{"formula": "SrBi2O6", "sg": "#162", "xc": "r2SCAN+D4", "a [Å]": 5.563, "c-axis lattice parameter [Å]": 5.322, "experiment": "a = 5.541, c = 5.34 Å (diffraction)"}
{"formula": "LaCoGe3", "sg": "#107", "xc": "PBE0", "a [Å]": 4.317, "c-axis lattice parameter [Å]": 9.808, "experiment": "a = 4.351, c = 9.872 Å (tetragonal BaNiSn3 type, 300 K, powder X-ray diffraction)"}
{"formula": "GaF3 (gallium(III) fluoride)", "sg": "#167", "xc": "HSE06+D3", "a [Å]": 4.964, "c-axis lattice parameter [Å]": 13.092, "experiment": "a = 5, c = 12.97 Å (VF3 type)"}
{"formula": "Heusler Co2FeGe", "xc": "r2SCAN meta-GGA", "a [Å]": 5.700, "experiment": "a = 5.738 Å (Heusler)"}
{"formula": "TiAu2", "sg": "#139", "xc": "PBE0", "a [Å]": 3.424, "c-axis lattice parameter [Å]": 8.662, "experiment": "a = 3.43 Å"}
{"formula": "CsInTe2", "sg": "#15", "xc": "r2SCAN+D4", "a [Å]": 12.484, "b-axis lattice constant [Å]": 12.484, "c-axis lattice parameter [Å]": 18.212, "∠(a, c) [deg]": 99.78}
{"formula": "In4Se3 (tetraindium triselenide)", "sg": "#58", "xc": "DFT (PBEsol)", "a [Å]": 12.247, "b-axis lattice constant [Å]": 15.006, "c-axis lattice parameter [Å]": 4.117, "experiment": "a = 15.29, b = 12.307, c = 4.081 Å (orthorhombic layered, powder XRD, on the paper's own axes)"}
{"formula": "GaBr3 (gallium bromide)", "sg": "#14", "xc": "DFT (PBE)", "a [Å]": 9.582, "b-axis lattice constant [Å]": 6.461, "c-axis lattice parameter [Å]": 12.039, "∠(a, c) [deg]": 108.47}
{"formula": "NiO (nickelous oxide)", "sg": "#225", "xc": "r2SCAN meta-GGA", "a [Å]": 4.165, "experiment": "a = 4.177 Å (298 K)"}
{"formula": "Cs2CuNbSe4", "sg": "#70", "xc": "DFT (PBEsol)", "a [Å]": 5.724, "b-axis lattice constant [Å]": 14.453, "c-axis lattice parameter [Å]": 25.179, "experiment": "a = 5.804, b = 14.486, c = 25.418 Å (293 K, X-ray diffraction, on the paper's own axes)"}
{"formula": "Ba3Ta2Se9", "sg": "#14", "xc": "PBE+D3", "a [Å]": 7.293, "b-axis lattice constant [Å]": 12.309, "c-axis lattice parameter [Å]": 17.496, "∠(a, c) [deg]": 97.41, "experiment": "a = 7.358, b = 12.374, c = 17.593 Å (monoclinic Ba3TM2Se9 type, 273 K, single-crystal XRD, on the paper's own axes)"}
{"formula": "cubic Laves phase LuFe2", "xc": "B3LYP", "a [Å]": 7.374, "experiment": "a = 7.222 Å (C15 Cu2Mg type)"}
{"formula": "Ruddlesden-Popper Ba3Zr2S7", "sg": "#136", "xc": "revPBE", "a [Å]": 7.200, "c-axis lattice parameter [Å]": 25.644, "experiment": "a = 7.079, c = 25.437 Å (n=2 Ruddlesden-Popper, with octahedral rotation, single crystal, single-crystal X-ray diffraction)"}
{"formula": "K2EuGeSe5", "sg": "#14", "xc": "DFT (PBE)", "remark": "it relaxed far from the starting structure", "a [Å]": 11.939, "b-axis lattice constant [Å]": 10.117, "c-axis lattice parameter [Å]": 8.958, "∠(a, c) [deg]": 89.90}
{"formula": "B11 TiAg", "sg": "#129", "xc": "HSE06 hybrid DFT", "a [Å]": 2.885, "c-axis lattice parameter [Å]": 8.321, "experiment": "a = 4.11 Å (tP4)"}
{"formula": "NaGe3P3", "sg": "#26", "xc": "DFT (PBEsol)", "a [Å]": 3.612, "b-axis lattice constant [Å]": 8.374, "c-axis lattice parameter [Å]": 10.308, "experiment": "a = 3.628, b = 8.407, c = 10.332 Å (93 K, diffraction, on the paper's own axes)"}